{"formula": "Sc4InN5", "sg": "R-3m", "case": "neutral Sc vacancy (site 1 of 2), 30-atom cell", "xc": "PBE0", "computed maximum gap around the Fermi energy [eV]": 2.007, "computed ε(lowest unoccupied) − ε(highest occupied) [eV]": 0.000}
{"formula": "indium(II) sulfide", "sg": "Pnnm", "case": "S-site C (C_S), with 25% carbon", "xc": "r2SCAN", "computed maximum gap around the Fermi energy [eV]": 0.847, "computed ε(lowest unoccupied) − ε(highest occupied) [eV]": 0.847, "expt.": "undoped InS (β, orthorhombic, Pnnm): band gap 2.07 eV (indirect)"}
{"formula": "ZrSe2Cl2", "case": "Cl-site F (F_Cl) in a sheet, with 25% fluorine", "xc": "v2-sregTM", "computed maximum gap around the Fermi energy [eV]": 1.591, "computed ε(lowest unoccupied) − ε(highest occupied) [eV]": 1.591}
{"formula": "Zn2SnCdO4", "sg": "Pm", "case": "neutral Zn vacancy defect (Vac_Zn) (site 1 of 2), supercell size: 32 atoms", "xc": "LDA", "remark": "doubtful: a label or description may not fit the structure that was computed", "computed maximum gap around the Fermi energy [eV]": 0.571, "computed ε(lowest unoccupied) − ε(highest occupied) [eV]": 0.464}
{"formula": "SnGe6STe6", "sg": "Cm", "case": "neutral Ge vacancy (site 6 of 6), 42-atom cell", "xc": "HSE06", "computed maximum gap around the Fermi energy [eV]": 0.656, "computed ε(lowest unoccupied) − ε(highest occupied) [eV]": 0.000}
{"formula": "ordered In0.6Ga0.4P", "sg": "C2", "case": "P-site Se (Se_P) (site 1 of 3), sublattice concentration 1/15", "xc": "r2SCAN+D3(BJ)-ATM", "computed maximum gap around the Fermi energy [eV]": 1.344, "computed ε(lowest unoccupied) − ε(highest occupied) [eV]": 0.000}
{"formula": "silver aluminum disulfide", "sg": "P3m1", "case": "S-site Se (Se_S) (4-fold site), with 5.56% selenium", "xc": "PBEsol", "computed maximum gap around the Fermi energy [eV]": 1.685, "computed ε(lowest unoccupied) − ε(highest occupied) [eV]": 1.685, "expt.": "undoped AgAlS2 (I-42d): band gap 3.13 eV (single crystal, room-temperature gap)"}
{"formula": "cadmium diarsenide", "sg": "I4122", "case": "Cd-site Ca (Ca_Cd), sublattice concentration 1/16", "xc": "DD-RSH-CAM", "computed maximum gap around the Fermi energy [eV]": 1.017, "computed ε(lowest unoccupied) − ε(highest occupied) [eV]": 1.017, "expt.": "undoped CdAs2 (tetragonal, I4122): band gap 1.0 eV"}
{"formula": "TaCuRb2Se4", "sg": "P-1", "xc": "DSH", "computed maximum gap around the Fermi energy [eV]": 3.767, "computed ε(lowest unoccupied) − ε(highest occupied) [eV]": 3.767}
{"formula": "chalcostibite CuSbS2", "sg": "Pnma", "xc": "HSE06", "computed maximum gap around the Fermi energy [eV]": 1.692, "computed ε(lowest unoccupied) − ε(highest occupied) [eV]": 1.692, "expt.": "band gap 1.5 eV"}
{"formula": "SrCu2O2", "sg": "I41/amd", "case": "B substituting for Cu, 1 in 12", "xc": "HSE06", "computed maximum gap around the Fermi energy [eV]": 2.165, "computed ε(lowest unoccupied) − ε(highest occupied) [eV]": 2.165, "expt.": "undoped SrCu2O2 (I41/amd): band gap 3.3 eV (298 K)"}
{"formula": "chalcopyrite ZGP", "case": "Ge-site Cd (Cd_Ge), with 25% cadmium", "xc": "r2SCAN", "computed maximum gap around the Fermi energy [eV]": 0.871, "computed ε(lowest unoccupied) − ε(highest occupied) [eV]": 0.000, "expt.": "undoped ZnGeP2 (I-42d): band gap 2.2 eV"}
{"formula": "SnPb2MgTe4", "sg": "P2/m", "case": "neutral Pb vacancy defect (Vac_Pb) (site 2 of 2), supercell size: 32 atoms", "xc": "r2SCAN", "computed maximum gap around the Fermi energy [eV]": 0.557, "computed ε(lowest unoccupied) − ε(highest occupied) [eV]": 0.000}
{"formula": "CdZn4SSe4", "sg": "I-4m2", "case": "neutral S interstitial, 30-atom cell", "xc": "PBEsol", "computed maximum gap around the Fermi energy [eV]": 0.894, "computed ε(lowest unoccupied) − ε(highest occupied) [eV]": 0.894}
{"formula": "Ruddlesden-Popper Sr2TiO4", "sg": "I4/mmm", "case": "Ag substituting for Ti, 1 in 5", "xc": "HSE12s", "remark": "doubtful", "computed maximum gap around the Fermi energy [eV]": 1.970, "expt.": "undoped Sr2TiO4 (Ruddlesden-Popper n=1 layered perovskite, tetragonal, I4/mmm): band gap 3.33 eV (powder, UV-Vis diffuse reflectance)"}
{"formula": "Hf3Zr2Se10", "case": "neutral Se vacancy (site 3 of 5) in a sheet, 30-atom cell", "xc": "MS1", "remark": "doubtful: the moment doesn't fit the electron count, so bands are partly filled on this k-mesh", "computed maximum gap around the Fermi energy [eV]": 0.910, "computed ε(lowest unoccupied) − ε(highest occupied) [eV]": 0.000}
{"formula": "Al2Sc3YN6", "sg": "P2/m", "case": "neutral Sc vacancy defect (Vac_Sc) (site 2 of 2), supercell size: 24 atoms", "xc": "HSE06", "remark": "doubtful: the moment doesn't fit the electron count, so bands are partly filled on this k-mesh", "computed maximum gap around the Fermi energy [eV]": 1.051, "computed ε(lowest unoccupied) − ε(highest occupied) [eV]": 0.000, "total magnetization of the cell [Bohr magnetons]": 2.25, "maximum local spin moment [Bohr magnetons]": 0.306}
{"formula": "FeAgF4", "sg": "Cmcm", "xc": "HSE12s", "remark": "not the ground state", "computed maximum gap around the Fermi energy [eV]": 4.113, "computed ε(lowest unoccupied) − ε(highest occupied) [eV]": 4.113, "maximum local spin moment [Bohr magnetons]": 4.339}
{"formula": "ordered SnPtS0.5Se3.5", "sg": "P1", "case": "neutral Pt vacancy defect (Vac_Pt) (next to 6 Se), supercell size: 36 atoms", "xc": "vdW-DF2", "computed maximum gap around the Fermi energy [eV]": 0.398, "computed ε(lowest unoccupied) − ε(highest occupied) [eV]": 0.398}
{"formula": "Nb2Se9", "sg": "C2/c", "xc": "M08-HX", "computed maximum gap around the Fermi energy [eV]": 3.763, "computed ε(lowest unoccupied) − ε(highest occupied) [eV]": 3.763}
{"formula": "ScInAl2N4", "sg": "R-3m", "xc": "TASK", "computed maximum gap around the Fermi energy [eV]": 2.232, "computed ε(lowest unoccupied) − ε(highest occupied) [eV]": 2.232}
{"formula": "RbHSeO4", "sg": "P1", "case": "F substituting for O (site 5 of 12), 8.33% F", "xc": "HSE06", "computed maximum gap around the Fermi energy [eV]": 2.965, "computed ε(lowest unoccupied) − ε(highest occupied) [eV]": 1.995, "total magnetization of the cell [Bohr magnetons]": 1, "maximum local spin moment [Bohr magnetons]": 0.222}
{"formula": "hexagonal tungstic oxide", "sg": "P6/mmm", "case": "W-site Hf (Hf_W), with 11.1% hafnium", "xc": "DSH", "remark": "doubtful: the cells may be in different spin or electronic states, so their differences needn't come from the stated change", "computed maximum gap around the Fermi energy [eV]": 0.625, "total magnetization of the cell [Bohr magnetons]": 2, "maximum local spin moment [Bohr magnetons]": 0.613, "expt.": "WO3 (P6/mmm): band gap 2.81 eV (nanostructure, UV-vis diffuse reflectance)"}
{"formula": "RbClF", "sg": "I4/mmm", "xc": "B1WC", "computed maximum gap around the Fermi energy [eV]": 4.498, "computed ε(lowest unoccupied) − ε(highest occupied) [eV]": 4.498}